| Compound | Space group | System | Method | Atomic volume [Å³ per atom] | expt. |
|---|---|---|---|---|---|
| YAlSe3 | #167 | - | PBEsol | 22 | - |
| Ru2Co3Au3 | P4mm | +2% uniaxial strain along [100] | PBEsol | 14 | - |
| HfTiSi2O8 | Pm | -2% biaxial strain in the (001) plane | PET-MAD-S 1.6 (machine-learned potential) | 9 | - |
| NbVS5 | #31 | - | PBE | 31 | - |
| Ir5PdGe2Si | Amm2 | - | PBEsol | 14 | - |
| TiAl3O6 | R3 | +2.25% biaxial strain in the (0001) plane | PBEsol | 9 | - |
| gamma-Ca2SiO4 | #62 | biaxially strained by -4.5% in the (001) plane | rigid-ion Morse (force field) | 13 | unstrained Ca2SiO4 (Pnma): volume 13.72 Å³/atom (diffraction) |
| YScIn2N4 | #8 | - | r²SCAN | 13 | - |
| PbGeBi2 | #160 | - | rev-vdW-DF2 | 34 | - |
| wolframite-type ScNbO4 | - | biaxially strained by -2% in the (001) plane | PET-OMAD-S (machine-learned potential) | 11 | - |
| AgF2 | Fm-3m | - | PBE+D3(BJ) | 13 | AgF2 (Pbca): volume 13.80 Å³/atom (diffraction) |
| SnPtSe4 | #10 | - | r2SCAN+D3(BJ) | 24 | - |
| Ag5CuSn2 | Pmm2 | +3% uniaxial strain along [100] | r²SCAN | 18 | - |
| KLiH2S2 | #115 | - | PBEsol | 19 | - |
| A15 V3Au | #223 | - | r²SCAN | 14 | V3Au (Pm-3m): volume 15.57 Å³/atom (diffraction) |
| Sr3Hf3In2C2 | #115 | - | LDA | 22 | - |
| CuFe11O17 | #8 | - | PBE+U | 13 | - |
| Cd2SeTe | R3m | - | r²SCAN | 32 | - |
| Ge4Si | #12 | - | PBEsol | 22 | - |
| AlN | - | under uniaxial strain of -1% in the [0001] direction | PBE | 11 | unstrained AlN (P63mc): volume 10.43 Å³/atom (diffraction) |
| ScMn6Ge6 | P6/mmm | +3% uniaxial strain along [1-100] | PET-OMat-S (machine-learned potential) | 14 | unstrained ScMn6Ge6 (P6/mmm): volume 14.33 Å³/atom (diffraction) |
| rocksalt RbI | - | at 1 GPa | PBE | 48 | RbI (Fm-3m) at ambient pressure: volume 49.21 Å³/atom (diffraction) |
| AlCu | #123 | - | EAM (force field) | 14 | AlCu (C2/m): volume 14.03 Å³/atom (diffraction) |
| Hf3Zr2N5 | Immm | - | PBEsol | 12 | - |